InSb3Se3Te3 (Pm), sheet, 1 layer by PET-OMat-S+D3(BJ) (machine-learned potential) -> ΔEf -0.17 eV atom⁻¹
tetragonal BaLi4Se2I2 (P4/mmm), Bi(Se), 1 in every 8 substituted by PBE+D4 -> total spin magnetic moment of the cell 1.002 Bohr magnetons, largest atomic spin magnetic moment 0.342 Bohr magnetons
orthorhombic HfTi2CN2(010) surface (Imm2), slab thickness = 6.5 Å by RPBE -> DOS near EF (about ±0.2 eV) 0.350 states/eV per atom
tetragonal GeSi3O8 (P-4), Sb(Si) (site 2 of 2), 1 in every 6 substituted by PBEsol -> lattice parameter a 5.070 Å, c-axis lattice parameter 7.525 Å, avg. dopant–NN distance (4 neighbors) 1.990 Å, change in average atomic volume 5.309 %
cubic KF(001) surface (Fm-3m), slab thickness = 13.6 Å by r2SCAN -> E_vac − E_CBM 0.38 eV
rutile CrO2(100) surface (P42/mnm), slab thickness = 8.9 Å by PBE -> electron work function 6.12 eV
trigonal Al2PAs(11-20) surface (P3m1), slab thickness = 6.0 Å by PBE -> theoretical E_gap 1.10 eV
rhombohedral AlScO3 (R-3c) by PBE -> ΔEf -3.18 eV atom⁻¹
trigonal SnGe9Si2 (P3m1), Ga(Sn), 1 in every 4 substituted by LDA (remark: doubtful: the moment doesn't fit the electron count, so bands are partly filled on this k-mesh) -> total spin magnetic moment of the cell 0.608 Bohr magnetons, largest atomic spin magnetic moment 0.049 Bohr magnetons
L12 Pd3Fe (Pm-3m) by EAM (force field) -> atomic volume 14.0 Å3/atom
half-Heusler BiCuMg by PBEsol -> lattice parameter a 6.335 Å, ρ_calc 7.756 g/cc, mean nearest-neighbour distance 2.743 Å, minimum interatomic distance 2.743 Å [expt.: a = 6.26 Å]
Hf3ZrS8 (P-3m1), neutral S vacancy (site 2 of 4), 36-atom cell by rVV10 (remark: doubtful: the moment doesn't fit the electron count, so bands are partly filled on this k-mesh) -> theoretical max. energy gap near EF 0.771 eV, theoretical E_LUMO − E_HOMO 0.000 eV
InGaS3 (R3c), (11-20) surface, 6.4 Å film by PBEsol -> mean nearest-neighbour distance 2.351 Å, film thickness (nucleus to nucleus) 5.524 Å, minimum interatomic distance 2.248 Å
orthorhombic ZnMg2S3 (Immm), Au(Zn), 1 in every 5 substituted by PBE -> substitutional energy 1.95 eV
tetragonal Cu2SrSb2 (P4/nmm) by LDA -> theoretical E_gap 0.00 eV [expt.: band gap = 0 eV (a metal, no gap)]
rhombohedral CuAl (R-3m), Ag(Cu), 1 in every 16 substituted by MS2 -> DOS near EF (about ±0.4 eV) 0.308 states/eV per atom
hexagonal CdNaP (P63mc), Li(Cd), 1 in every 8 substituted by PBEsol (remark: doubtful) -> total spin magnetic moment of the cell 0.145 Bohr magnetons, largest atomic spin magnetic moment 0.016 Bohr magnetons
C15 V2Ta by r2SCAN+rVV10 (remark: doubtful) -> DOS near EF (about ±0.4 eV) 0.995 states/eV per atom
orthorhombic SiSn (Imm2), V(Sn)× (site 3 of 3), 30-atom cell, Sn-rich growth conditions by SevenNet-0 (machine-learned potential) -> defect formation energy 0.34 eV
monoclinic GaAlIn4As4Sb2 (C2) by PET-MAD-S 1.6+D3(BJ) (machine-learned potential) -> K0 55 GPa
cubic CuAg3I4 (P-43m) by PBEsol -> ΔEf -0.33 eV atom⁻¹
PbCdSSe (R3m), (11-20) surface, 8.0 Å film by HSE06@PBE -> IP 5.39 eV
trigonal Zn2MgO3(11-20) surface (P3m1), slab thickness = 4.8 Å by MACE-MPA-0 (machine-learned potential) -> surface energy per unit area 1.11 J/m²
Ti2NbCN2 (Imm2), (010) surface, 6.4 Å film by r2SCAN (remark: doubtful) -> DOS near EF (about ±0.2 eV) 0.336 states/eV per atom
trigonal SnSiGe2 (P3m1) by optB86b-vdW -> DOS near EF (about ±0.4 eV) 0.082 states/eV per atom
trigonal SnPbSSe (P3m1) by PET-OMAD-S (machine-learned potential) -> atomic volume 26.6 Å3/atom
2H-SnS2 by GLLB-SC -> electron effective mass m* 0.42 m0
trigonal InScYN3 (P3m1), Sn(Sc), 1 in every 4 substituted by SCAN (remark: doubtful: it includes the strain energy of another functional's geometry) -> substitutional energy 5.74 eV
cubic Ga2PdLi (Fm-3m), Au(Pd), 1 in every 8 substituted by PBE (remark: doubtful: it includes the strain energy of another functional's geometry) -> substitutional energy 0.72 eV
Cs2WCl6, (110) film, about 7 Å thick, with F for the outermost Cl by HSE06 -> E_vac − E_CBM 3.29 eV
orthorhombic Mn2SeSO8 (Amm2) by PBE -> ΔEf -1.18 eV atom⁻¹
trigonal In3Pd2(10-10) surface (P-3m1), slab thickness = 8.0 Å by PET-MAD-S 1.6 (machine-learned potential) -> surface energy per unit area 1.23 J/m²